Calculated properties

We ran r²SCAN+rVV10 on Cr₂S₂ClI (Pmm2, orthorhombic) and found that its largest spin moment on one atom is 3.078 μB.
When Zr₄HgC₂Bi (P-6m2, hexagonal) is calculated with vdW-DF-cx, the calculated band gap is 0.00 eV.
We ran DFT-HSE06 on BaSrH₂Br₄ (Pm, monoclinic) and found that its calculated band gap is 5.97 eV.
When GdFeGe₂ (Cmcm, orthorhombic) is calculated with DFT-PBEsol (remark: without LO-TO splitting), the highest zone-center phonon is 321 cm⁻¹.
When Zn₂GePbP₄ (I-4, tetragonal) is calculated with DFT-r2SCAN, the density is 5.089 g/cm³, the mean distance to the nearest neighbour is 2.385 Å, the lattice constant a is 5.585 Å, the lattice constant c is 11.18 Å and the mean distance from the Pb site to its 4 nearest neighbours is 2.594 Å.
We ran ωB97X on RbLi3Al4H4 (Pm) and found that its calculated smallest direct gap is 4.547 eV.
We ran DFT-r2SCAN on rutile tantalum(IV) oxide (P4₂/mnm, tetragonal) and found that its volume is 11.8 Å³ per atom. As measured, TaO2 (I41/a) has a volume of 11.31 Å³/atom (diffraction).
We ran HSE06+D3 on SnHfBr₆ (C2/m, monoclinic) (remark: doubtful: two programs disagree under rev-vdW-DF2) and found that its lattice constant b is 11.93 Å.
We ran DFT-PBEsol on Sr₂CaGa₂As₄ (C2/m, monoclinic) (-2.4% (001) biaxial strain) and found that its volume is 23.8 Å³ per atom.
When C₁₂H₁₀Cl₂ZnN₂O₄ (P-1, triclinic) (keeping the C₁₂H₁₀Cl₂HgN₂O₄ lattice) is calculated with vdW-DF-cx, the hole mass (harmonic mean over directions) is 3.986 m_e.
When Ge₂Sn₂S₅Se₃ (P3m1, trigonal) (2 GPa) is calculated with SCAN+rVV10, the calculated band gap is 0.24 eV.
When TaMnNi5Rh (Pmmm) (-1.6% uniaxial strain along [010]) is calculated with MS1, the magnetic moment is 0.70 μB per atom.
We ran DFT-r2SCAN on In₅AlP₅Sb (P3m1, trigonal) (+1% uniaxial strain parallel to [1-100]) and found that its mean transverse strain is -0.297 %.
We ran MS-PBEl on Ta6NiPt (Pm-3) and found that its density of states within about 0.2 eV of the Fermi level is 0.983 states/eV per atom.
When HfCr₂N (Cmmm, orthorhombic) is calculated with SevenNet-l3i5 (machine-learned potential) (remark: doubtful: the cell is unstable against strain in DFT), the bulk modulus is 188 GPa.
When C₁₂H₈AgN₅O₃ (C2, monoclinic) (4.5 GPa) is calculated with r²SCAN+D3(BJ) (remark: doubtful), the hole mass (harmonic mean over directions) is 3.901 m_e.